V3GaO8 [Cm, no. 8] by SevenNet-l3i5 (machine-learned potential) -> mean atomic volume 11.9 Å³/atom
Gd3Te2Se [P-3m1, no. 164] by PET-OMat-S (machine-learned potential) (remark: not the ground state) -> mean atomic volume 28.8 Å³/atom
Rh3Sn [I4/mmm, no. 139], biaxially strained by -2% in the (100) plane by SevenNet-l3i5 (machine-learned potential) -> mean atomic volume 15.5 Å³/atom
Hf2Mn3Ir [R-3m, no. 166], biaxially strained by -2% in the (11-20) plane by optPBE-vdW (remark: not the ground state; doubtful) -> mean atomic volume 14.8 Å³/atom
BaRhSbO6 [P312] by DFT (r2SCAN) -> mean atomic volume 15.4 Å³/atom
CoNiB2 [Amm2], at 4 GPa by hybrid DFT (HSE06) -> mean atomic volume 7.6 Å³/atom
omega-zirconium by PET-OMat-S (machine-learned potential) -> mean atomic volume 23.2 Å³/atom [expt.: Zr (Im-3m): volume = 23.72 Å³/atom (diffraction)]
Ti2W2Co2CuPt [Fmmm, no. 69] by DFT (PBEsol) -> mean atomic volume 13.4 Å³/atom
zinc oxide (ZnO) [P63mc, no. 186], biaxially strained by -1% in the (11-20) plane by hybrid DFT (HSE06) -> mean atomic volume 11.8 Å³/atom
CdZn6S7 [R3m, no. 160] by hybrid DFT (HSE06) -> mean atomic volume 20.7 Å³/atom
titanium arsenide (TiAs) [P63/mmc, no. 194], under an applied pressure of 7.5 GPa by hybrid DFT (HSE06) -> mean atomic volume 16.1 Å³/atom
ordered Ca2Al0.5Ga1.5O5 [Fmm2, no. 42] by DFT (r2SCAN) -> mean atomic volume 12.1 Å³/atom